First-principles data

We ran GGA-PBEsol on Y₂LaGe₄ (#71) and found that its 300 K nanowire resistivity for a square cross section 8 nm on a side is 43.8 uOhm cm.
When Li₂CoC₂O₆ (#43) is calculated with r²SCAN+U, the calculated Eg is 3.81 eV.
When spinel Rh₂CdO₄ is calculated with r²SCAN, the E_form is -1.05 eV/atom.
When Mn₆ScGe₆ (#191) is calculated with r²SCAN, the bulk modulus B0 is 139 GPa.
When hcp zinc (#194) is calculated with vdW-DF-cx, the magnetic moment is 0.00 μB/atom.
When AlCu₃Se₄ (#121) is calculated with Boltzmann equation in r²SCAN (remark: without scattering by electrons; metallic, and in good metals electrons carry most of the heat; the lattice part leaves out scattering by electrons, so may be too high), the κL,max/κL,min at 300 K (r2SCAN, BTE) is 1.01, the minimum principal component of κph(300 K) from the BTE at the r²SCAN level is 10.66 W/m-K and the directionally averaged lattice contribution to the thermal conductivity at 300 K (DFT, r2SCAN) is 10.7 W/m-K.
We ran r²SCAN on Be₂MgSe₃ (#9) and found that its κph,a (300 K, r2SCAN BTE) is 20.05 W/m-K, its phonon thermal conductivity along b at 300 K from r²SCAN Boltzmann transport calculations is 19.01 W/m-K, its c-axis κ_lat at 300 K from first-principles Boltzmann transport (r²SCAN) is 19.36 W/m-K, its phonon mean free path at 50% cumulative lattice thermal conductivity at 300 K (BTE, r2SCAN) is 153.5 nm, its average LTC at 300 K excluding isotope scattering, from r2SCAN Boltzmann transport calculations is 21.58 W/m-K and its proportion of heat-carrying phonon scattering due to four-phonon interactions in an r2SCAN BTE calculation at 300 K is 6.2 %.
We ran HSE on Ge3Sb4O12 (I-43d) and found that its calculated smallest direct gap is 4.82 eV and its calculated Eg (with SOC) is 4.77 eV.
We ran the bands' velocities (r²SCAN, with PBEsol's spin-orbit correction) on TlTi₃N (#63) and found that its unscreened plasma frequency (r2SCAN, spin-orbit corrected where applicable) is 3.06 eV.
When Ir₂Mg (#63) is calculated with r²SCAN+rVV10, the elastic shear modulus is 100 GPa and the modulus of elasticity in tension is 260 GPa.
When Ca3Al2As4 (C2/c) is calculated with r²SCAN+rVV10, the magnetic moment is 0.00 μB/atom.
When MgCaS₂ (#166) is calculated with r²SCAN's bands fitted to HSE06's (with spin-orbit coupling), the E_CBM − E_VBM of the bands used (HSE06+SOC) is 3.78 eV.
When Ag₂Ba₂Te₃ (#12) is calculated with r²SCAN+rVV10, the theoretical density is 6.24 g/cc, the formation energy with respect to competing phases is 32 meV per atom and the cohesive energy is 3.82 eV/atom.
When η6-Sn₄Cu₅ is calculated with MS2, the theoretical density is 8.37 g/cc and the Fermi-level density of states is 0.33 per eV per atom.
When CsSbAsS₄ (#2) is calculated with r²SCAN+rVV10, the ε(0) is 16.0.
Measurements on BaBe(PO4)F (P1) find a volume of 12.49 Å³/atom (diffraction). When BaBe(PO4)F (Cc) is calculated with r²SCAN, the volume per atom is 12.4 Å3/atom.
We ran optB86b-vdW on germanium ditelluride (GeTe₂) (#164) and found that its theoretical density is 6.56 g/cc, its formation energy with respect to competing phases is 78 meV per atom and its Fermi-level density of states is 0.59 per eV per atom.
We ran r²SCAN+rVV10 on Y₅Si₂Bi₂ (#64) and found that its elastic shear modulus is 37 GPa and its modulus of elasticity in tension is 94 GPa.
We ran phonons alone in PBEsol, with the spins held in order, at 300 K on GaMnGe (#129) (remark: relaxed again to a volume 8% smaller than its try's) and found that its electronic mean free path ℓ (300 K, phonon scattering only) is 2.1 nm and its phonon-limited electrical resistivity at 300 K is 87.84 uOhm cm.
We ran PBEsol, with HSE06's band energies on AlMg₂CuSe₄ (#82) (carriers: electrons) and found that its acoustic phonon contribution to electron resistivity (to the nearest 5%) is 5 % and its HSE06 electron DOS effective mass is 0.19 mₑ.
When InWTi₂ (#123) is calculated with r²SCAN, the magnetic moment is 0.00 μB/atom.
When pyrochlore lanthanum hafnate is calculated with LDA, the calculated smallest direct gap is 4.19 eV.
When RuNiF₆ (#148) is calculated with r²SCAN, the theoretical density is 4.74 g/cc, the formation energy with respect to competing phases is -39 meV per atom and the cohesive energy is 4.12 eV/atom.
We ran GGA-PBEsol on L10 PtNi (#123) and found that its mean current spin polarization ⟨P⟩ (e-ph scattering only) is 56 %, its highest spin polarisation of the phonon-limited conductivity along any direction is 58 %, its abs(mean current spin polarization), e–ph scattering only is 56 % and its electron-phonon resistivity at 300 K along the direction of highest conductivity is 4.18 uOhm cm.